DFT results

[r²SCAN] Nb2Si (I4/mcm): phonon-limited resistivity at 300 K = 44.0 μΩ cm
[r²SCAN] TiSi2-type TiGe2: phonon-limited resistivity at 300 K = 14.0 μΩ cm; vs lab value: resistivity = 20 μΩ cm
[PBEsol] rock-salt GdAs: phonon-limited resistivity at 300 K = 33.0 μΩ cm
[r²SCAN] LaMg4Ga3 (P4/mmm): phonon-limited resistivity at 300 K = 15.0 μΩ cm
[PBEsol + SOC] SrIr2In2 (I4/mmm): phonon-limited resistivity at 300 K = 23.0 μΩ cm
[PBEsol + SOC] Hf3Rh2In3 (P-62m): phonon-limited resistivity at 300 K = 31.0 μΩ cm
[r²SCAN] TiW3 (Immm): phonon-limited resistivity at 300 K = 12.0 μΩ cm
[r²SCAN] NaCl-type ScS: phonon-limited resistivity at 300 K = 33.0 μΩ cm; vs lab value: resistivity = 20 μΩ cm (300 K)
[r²SCAN] D03 PrMg3: phonon-limited resistivity at 300 K = 20.0 μΩ cm
[r²SCAN] Sr2Pd3P3 (Immm): phonon-limited resistivity at 300 K = 47.0 μΩ cm
[r²SCAN] Ti2GeSi (P21/m): phonon-limited resistivity at 300 K = 27.0 μΩ cm
[PBEsol + SOC] Cr3Si-type Zr3Hg: phonon-limited resistivity at 300 K = 25.0 μΩ cm
[PBEsol + SOC] Ba2IrO3 (Immm): phonon-limited resistivity at 300 K = 16.0 μΩ cm
[r²SCAN] LaCo2B2 (I4/mmm): phonon-limited resistivity at 300 K = 23.0 μΩ cm; vs lab value: resistivity = 70 μΩ cm (polycrystal, 300 K, DC four-probe)
[PBEsol] Ni (Fm-3m): phonon-limited resistivity at 300 K = 1.7 μΩ cm; vs lab value: resistivity = 6.84 μΩ cm (fcc, 293 K)
[PBEsol] Rh2VGe (I4/mmm): phonon-limited resistivity at 300 K = 47.0 μΩ cm